Y2Sb (P4/nmm), (100) surface, 8.8 Å film by DFT (r2SCAN) -> work function 3.27 eV
V2TiC2 (Immm, no. 71), substitutional N impurity at the C site, 25% N by LAK -> density of states within about 0.4 eV of the Fermi level 0.435 states/eV per atom
Ba2Sr7 (P-3m1) by DFT (PBEsol) -> volume 52.7 Å³/atom
Ni3Y (C2/m, no. 12) by DFT (PBEsol) -> density of states within about 0.4 eV of the Fermi level 0.995 states/eV per atom, spin polarisation near the Fermi level -5.21 %, largest spin moment on one atom 0.074 μB [experiment: Ni3Y (R-3m): ordered moment = 0.057 μB (for Ni, neutron diffraction)]
Zn3Se2Te (Cc) by DFT (r2SCAN) -> hole mass (harmonic mean over directions) 0.300 m_e
Mo2Si (P-31m, no. 162) by DFT (PBEsol) -> reflectance at 589 nm 54.72 %, refractive index at 589 nm 4.433, extinction coefficient at 589 nm 3.105, refractive index at 193 nm 1.006, extinction coefficient at 193 nm 2.304
CdPb2I6 (P-31m, no. 162) by PET-OMAD-S+D3(BJ) (machine-learned potential) -> bulk modulus 19 GPa
Eu (P63/mmc), (11-20) surface, 11.4 Å film by DFT (PBEsol) -> work function 2.67 eV [experiment: Eu (bcc, Im-3m): work function = 2.5 eV]
AlCuMg14 (P-6m2, no. 187) by DFT (r2SCAN) -> lattice constant a 6.224 Å, lattice constant c 10.03 Å
YPd5Te (P4/mmm), Gd substituting for Y, 1 in 4 by PBEsol+SOC -> density of states within about 0.4 eV of the Fermi level 0.360 states/eV per atom, net spin moment of the cell 7.015 μB, largest spin moment on one atom 6.765 μB, largest orbital moment on one atom, in size 0.025 μB
Cd3Zn3S5Se (P1) by PBE0 -> calculated widest gap near the Fermi level 2.808 eV, calculated gap between filled and empty levels 2.808 eV
Mn2InScO6 (R3, no. 146), substitutional Ga impurity at the In site, 1 in 4 by DFT (r2SCAN) -> lattice constant a 5.203 Å, lattice constant c 13.93 Å, mean distance from the doped site to its 6 nearest neighbours 2.059 Å, change in volume per atom -1.512 %